Computed values

Cs2Cu2TiSe4 (P42/mcm)
functional: r2SCAN+rVV10
volume: 26.9 Å³/atom
lab value: volume 27.08 Å³/atom (153 K, diffraction)

ordered Mg$_{0.2}$Zn$_{0.8}$Te (P3m1, #156)
functional: r2SCAN+rVV10 with independent particles and G0W0's gap, at long wavelengths
long-wave birefringence by independent particles: 0.009
long-wave refractive index by independent particles: 2.55

Ti$_{5}$Te$_{4}$ (I4/m, #87)
functional: PBEsol
calculated band gap: 0.00 eV

1T-ZrSe2 (P-3m1)
functional: r2SCAN+D4
density: 5.29 g/cm³
energy above competing phases: -134 meV/atom
lab value: density 5.48 g/cm³ (hexagonal)

alpha-magnesium sulfate
functional: DD-RSH-CAM
calculated band gap: 10.70 eV

Pb$_{6}$Se$_{5}$ (C2/m, #12)
functional: r2SCAN+rVV10
net moment: 0.00 μB/atom

LaHg$_{2}$Bi (P4/mmm, #123)
functional: PBEsol
volume: 26.8 Å³/atom

InAl$_{2}$P$_{3}$ (Cc, #9)
functional: TASK
calculated excess of the least direct gap over the band gap in TASK: 0.20 eV

Ti3SnN (Cmcm)
functional: r2SCAN
ratio of the second-greatest to the greatest of the three principal plasma energies: 0.54
share of sunlight that a flat surface absorbs: 46 %
transmittance of daylight through a film 200 nm thick: 0.00 %
plasmonic quality −ε1/ε2 at 555 nm: 0.00
reflectance at 555 nm: 46 %
contrast of the reflectance between polarisations at 555 nm: 2 points

LiNbO3-type ZnSnO3 (R3c), temperature: 300
functional: HSE06
lattice thermal conductivity along c at 300 K by the Boltzmann equation in HSE06: 8.33 W/(m K)

HgTeO$_{4}$ (C2/c, #15)
functional: r2SCAN
volume: 14.9 Å³/atom

Bi6Zn2Ru8O27 (C2)
functional: r2SCAN
volume: 12.5 Å³/atom

Ba$_{3}$WO$_{6}$ (tribarium tungstate) (Fm$\bar{3}$m, #225)
functional: r2SCANh
electronic permittivity: 4.01
lowest optical vibration at Γ: -173 cm⁻¹
highest vibration at Γ, with the longitudinal shift: 865 cm⁻¹

KAsTe2 (C2)
functional: HSE06
calculated band gap: 1.26 eV

Ba$_{3}$InSe$_{4}$Cl (I4/mcm, #140)
functional: HSE06
energy of formation: -1.93 eV/atom

Ca$_{2}$ZrTiGe$_{2}$O$_{10}$ (P$\bar{1}$, #2)
functional: r2SCAN
calculated band gap: 3.65 eV